Calculated properties

ordered Cd0.5Hg0.5S (Cm) was studied in Stillinger-Weber (force field), where its K_0 equals 65 GPa.

Within DFT-PBEsol, Co3Zn2O8 (P63mc) is found to have a total magnetic moment per atom of 0.23 μB per atom.

Within PBEsol+D3, BPO4 (I222) is found to have a theoretical direct gap E_g,dir of 6.239 eV.

Within DFT (LDA), AlB2N3 (Fmm2) (at 3 GPa) is found to have a mean atomic volume of 9.1 Å³ per atom.

Within DFT-PBE, ordered CdS0.5Se0.5 (R3m) (+0.5% biaxial strain in the (0001) plane) is found to have a mean atomic volume of 28.1 Å³ per atom.

A 2D slab of TaS2 (-0.75% biaxial strain in its plane) was studied in MS2, where its work function equals 6.03 eV.

Within DFT-PBEsol, Fe2Pt2PdNi3 (Pmm2) is found to have a longest Ni bond length in the first coordination shell of 2.678 Å.

A 2D slab of ordered Sn0.5Ge0.5Se2 (on the lattice of SnGeS4) was studied in DFT-PBE, where its density of states N(E) averaged over approximately E_F ± 0.2 eV equals 0.218 states/eV per atom.

Ti2O3 (R-3c) (on the lattice of V2O3) was studied in PBE+D2, where its density of states N(E) averaged over approximately E_F ± 0.2 eV equals 0.510 states/eV per atom.

Within PBE0@PBE, InGaAl2Sb4 (P-4m2) is found to have a theoretical direct gap E_g,dir of 1.607 eV.

TiCo (Pm-3m) was studied in rSCAN (remark: not the ground state; doubtful), where its total magnetic moment per atom equals 0.44 μB per atom.

Within MACE-MPA-0 (machine-learned potential), TaAlB4 (Pmmm) is found to have a mean atomic volume of 8.9 Å³ per atom.

Within PBEsol0, CdTiO2Cl2 (Pmm2) is found to have a theoretical electronic band gap of 4.08 eV.

Within DFT-PBEsol, TaNb5As2P4 (Imm2) (+0.5% biaxial strain in the (001) plane) is found to have an E_strain of 0.841 meV per atom and a mean in-plane normal stress in the tension-positive convention of 1.859 GPa.

Within PET-OMat-S (machine-learned potential), ordered Sc0.6Al0.4N (R-3m) is found to have a mean atomic volume of 10.3 Å³ per atom.

rocksalt PbSe (Fm-3m) (+1% biaxial strain in the (111) plane) was studied in DFT-PBEsol (remark: without LO-TO splitting), where its top zone-centre optical mode equals 55 cm-1. Measurements on unstrained PbSe (Fm-3m) find a zone-centre TO phonon of 44 cm⁻¹ (300 K).

AgCuNiSn (F-43m) was studied in PET-OMat-S (machine-learned potential), where its mean atomic volume equals 15.6 Å³ per atom.

Within mBJ, MgSnO2 (Pm) is found to have a theoretical direct gap E_g,dir of 2.736 eV.

ordered PbSe0.6Te0.4 (C2/m) (-0.8% biaxial strain in the (0001) plane) was studied in DFT-PBEsol (remark: doubtful: the gap is so narrow that the bands may be inverted), where its hole effective mass (harmonic mean over directions) equals 0.102 m_0.

InAl2BP4 (P3m1) (+1.5% uniaxial strain along [0001]) was studied in PBEsol+D3(BJ), where its E_strain equals 2.593 meV per atom and its uniaxial tensile stress (negative in compression) equals 2.998 GPa.

Nb2Al3C4 (P63/mmc) was studied in SevenNet-l3i5 (machine-learned potential) (remark: without LO-TO splitting), where its top zone-centre optical mode equals 860 cm-1.

BiFeO3 (R3m) was studied in PET-OMat-S (machine-learned potential), where its mean atomic volume equals 13.5 Å³ per atom. When BiFeO3 (R3c) is measured, the volume is 12.36 Å³/atom (296 K, diffraction).

Within DFT-PBEsol, Pt5RuGe2Si (Pm) (+1% biaxial strain in the (100) plane) is found to have a density of states N(E) averaged over approximately E_F ± 0.2 eV of 0.525 states/eV per atom.

Ti3Ir3GeSi2 (P-6) (+2% biaxial strain in the (0001) plane) was studied in DFT (LDA), where its density of states N(E) averaged over approximately E_F ± 0.2 eV equals 0.878 states/eV per atom.